HSE06 predicts that a neutral missing bromine atom (15-fold site) in Br2H12Sr7 (P-6) (63-atom cell) has a mean outward shift of the defect site's first shell of neighbours of -0.031 Å and a largest shift of a host atom of 0.049 Å. HSE12s gives CCoZr (10-10) (P-62m) (10.3 Å film) a net magnetic moment of 0.5 μB/atom. TASK predicts that MnSiTa4 (101) (P4/mcc) (7.8 Å film) has a density of states within about 0.2 eV of the Fermi level of 0.697 states/eV per atom. HSE06 gives an indium-for-magnesium substitution in MgMoPt6 (P4/mmm) (1 in 4) a density of states within about 0.4 eV of the Fermi level of 0.472 states/eV per atom. HSE12s gives AuPd (Pmma) a density of states within about 0.4 eV of the Fermi level of 0.401 states/eV per atom. HSE03 predicts that AuMg4Pd5 (110) (P4/mmm) (9.1 Å film) has a calculated band gap of 0.0 eV. SG4 predicts that a neutral missing arsenic atom in AsBiCd2Cs2 (P4mm) (24-atom cell, from the pure elements) (remark: doubtful: it includes the strain energy of another functional's geometry) has a formation energy of 1.8 eV. r2SCAN predicts that a phosphorus-for-nitrogen substitution (5-fold site) in N5Nb4 (I4/m) (1 in 20) has a density of states within about 0.4 eV of the Fermi level of 0.241 states/eV per atom. PBEsol gives a neutral Al-on-Ta antisite in TaAl2C2 (P63/mmc) (40-atom cell, from the pure elements) a formation energy of 1.4 eV. HSE06 gives Ba2LaRuO6 (R-3) (remark: not the ground state) a calculated widest gap near the Fermi level of 2.236 eV, a calculated gap between filled and empty levels of 2.236 eV and a largest spin moment on one atom of 1.887 μB. In the lab, Ba2LaRuO6 (P-1) shows an ordered moment of 1.96 μB (powder, for Ru, neutron diffraction). r2SCAN predicts that Ir5Pt (Cmmm) has a density of states within about 0.2 eV of the Fermi level of 0.965 states/eV per atom. HSE06 predicts that LiRbSe2Zn (I-4m2) has a volume of 25 Å³/atom. HSE06 gives C2N2NbTa3 (P-6m2) a density of states within about 0.2 eV of the Fermi level of 0.425 states/eV per atom. HSE06 gives AuCuPdSn2 (11-20) (P3m1) (6.6 Å film) (remark: doubtful: it includes the strain energy of another functional's geometry) a surface energy of 0.7 J/m2. r2SCAN+rVV10 gives a sheet of CoI3 (R-3) (3 layers) (remark: doubtful) a mean electron effective mass of 6.16 m_e. r2SCAN+D3(BJ)+SOC gives a two-dimensional (2D) nanosheet of Pt2Se3Te (Pm) (2 layers) (remark: doubtful) an ionization energy of 4.4 eV. PET-OMAD-S (machine-learned potential) gives a neutral missing zinc atom (site 1 of 3) in Al3Ca2MgZn4 (P-4m2) (30-atom cell, from the pure elements) a formation energy of 1.0 eV. HSE06 predicts that AgBiSr2 (Fm-3m) (remark: doubtful: the gap is so narrow that the bands may be crossed or inverted) has a calculated band gap of 0.0 eV. r2SCAN gives a sulfur-for-oxygen substitution (site 8 of 8) in MgO16W4Zn3 (P2) (1 in 32) a substitution energy of 3.8 eV. PBEsol predicts that Br3GeIn (10-11) (R-3) (12.2 Å film) has an electron affinity of 3.5 eV. LDA gives CaCuP (P6_3/mmc) (remark: doubtful: the average over energy may be far from the value at the Fermi level itself, and can even change the other way) a density of states within about 0.4 eV of the Fermi level of 0.218 states/eV per atom. SevenNet-l3i5 (machine-learned potential) gives a neutral Co-on-Al antisite (site 5 of 5) in CoPtNi3Al5 (P4mm) (40-atom cell, from the pure elements) a formation energy of 1.4 eV. r2SCAN predicts that a mercury-for-gallium substitution in Cu3GaMg2 (P6_3/mmc) (1 in 6) has a substitution energy of 0.9 eV. PET-OMat-S (machine-learned potential) gives AsFeMn (F-43m) a volume of 14 Å³/atom. Experimentally, AsFeMn (P4/nmm) has a volume of 14.00 Å³/atom (diffraction).